DFT results

formula & space group & method & bulk modulus B [GPa] & lab value \\
\hline
ScHfInN & #186 & GGA-PBEsol & 131 & - \\
K3Ba2P & #166 & r²SCAN & 6 & - \\
NaYCd2Te2Se2 & P-3m1 & r2SCAN+rVV10 & 40 & - \\
RuInGa2 & #113 & r2SCAN+rVV10 & 117 & - \\
InV7O18 & #2 & r2SCAN+U & 37 & - \\
Li4H & R-3m & r²SCAN & 18 & - \\
Si7C & #215 & r²SCAN & 113 & - \\
K2TaSbO6 & #195 & r²SCAN & 94 & - \\
LaB3O6 & #146 & r²SCAN & 173 & - \\
Ba2InPaS6 & #14 & r²SCAN & 65 & - \\
FeCo4Ni2CuB4 & Pm & r²SCAN & 244 & - \\
CeTiO4 & I41/amd & r2SCAN+U & 160 & - \\
elpasolite Cs2NaErF6 & - & r²SCAN & 39 & - \\
TlTaSe3 & #62 & r2SCAN+rVV10 & 36 & - \\
WB2S4 & #160 & r2SCAN+rVV10 & 60 & - \\
Rb2ErCl5 & #62 & r2SCAN+rVV10 & 19 & - \\
SrLaO2(O2) & Cm & r²SCAN & 68 & - \\
Lu2CrTh3O12 & #8 & r²SCAN & 121 & - \\
Ca3VO4 & #221 & r2SCAN+U & 127 & - \\
Li2Ge2Te3 & #166 & r²SCAN & 41 & - \\
Fe3Al & #139 & r²SCAN & 161 & Fe3Al (Fm-3m): bulk modulus 147 GPa (sound velocities) \\
La2NiCu3Si4 & #115 & r²SCAN & 118 & - \\
Sc3BiSb2 & #164 & r²SCAN & 68 & - \\
Ba3Ta5O15 & #127 & r²SCAN & 188 & - \\